Within hybrid DFT (HSE06), Ag2HgSiSeTe3 (P1) is found to have a calculated band gap of 1.02 eV.
orthorhombic AuAgGa<sub>2</sub> (Cmcm) was studied in PET-OMat-S (machine-learned potential), where its volume equals 18.3 Å³/atom.
tetragonal YPt<sub>5</sub>As (P4/mmm) was studied in hybrid DFT (HSE06) (remark: doubtful: it includes the strain energy of another functional's geometry), where its energy of formation equals -0.92 eV/atom.
Within DFT (PBEsol), BaMoWO6 (P312) is found to have a calculated band gap of 0.00 eV.
M-carbon (C) was studied in DFT (PBEsol), where its volume equals 5.9 Å³/atom. Experimentally, C (Fd-3m) has a volume of 5.67 Å³/atom (diffraction).
tetragonal Li<sub>2</sub>MnSiSe<sub>4</sub> (I-42m) (+0.75% equibiaxial strain in (001)) was studied in DFT (PBEsol), where its volume equals 22.7 Å³/atom.
Within DFT (LDA), trigonal Mn<sub>2</sub>Ga<sub>3</sub> (P-3m1) ((0001)-plane biaxial strain: -3.6%, cell clamped out of plane) is found to have a density of states within about 0.2 eV of the Fermi level of 0.521 states/eV per atom, a spin polarisation near the Fermi level of 16.60 %, a largest spin moment on one atom of 1.269 μB, a magnetocrystalline anisotropy (positive for an easy axis) of 0.010 meV/atom, a magnetocrystalline anisotropy per volume (positive for an easy axis) of 0.128 MJ/m³ and an orbital moment of the most magnetic element of 0.030 μB.
Re3Si (Fm-3m) (on the lattice of Ti3Si) was studied in DFT (r2SCAN) (remark: doubtful), where its mean Fermi velocity equals 3.665 10⁵ m/s.